First-principles data

LiRhAl$_{2}$ (Fm$\bar{3}$m, no. 225), (001) biaxial strain, ε = +2% by GGA-PBE -> cell volume per atom 14.0 A^3/atom [experimental value: unstrained LiRhAl2 (Fm-3m): volume 13.35 Å³/atom (diffraction)]
LaAlPb (I4$_{1}$md, no. 109) by GGA-PBEsol -> cell volume per atom 27.2 A^3/atom
CdHgPBr (Pmm2, no. 25) by vdW-DF-cx -> cell volume per atom 29.3 A^3/atom
costibite CoSbS (Pmn21), -3% biaxial strain in the (100) plane by optB88-vdW -> cell volume per atom 16.7 A^3/atom [experimental value: unstrained CoSbS (Pmn21): volume 17.15 Å³/atom (diffraction)]
FePd2PtNi4 (P4mm) by EAM (force field) -> cell volume per atom 12.3 A^3/atom
lead-tin yellow type I (Pb$_{2}$SnO$_{4}$) (P4$_{2}$/mbc, no. 135), 6 GPa by SevenNet-l3i5 (machine-learned potential) -> cell volume per atom 16.5 A^3/atom
tetragonal BaTiO3 (P4mm), +0.5% uniaxial strain along [001] by rigid-ion Morse (force field) (remark: doubtful) -> cell volume per atom 12.8 A^3/atom [experimental value: unstrained BaTiO3 (P4mm): volume 12.81 Å³/atom (298 K, diffraction)]
TaMoS$_{2}$Se$_{2}$ (P$\bar{6}$m2, no. 187), (0001) biaxial strain, ε = +2.4% by r²SCAN+D3(BJ) -> cell volume per atom 20.7 A^3/atom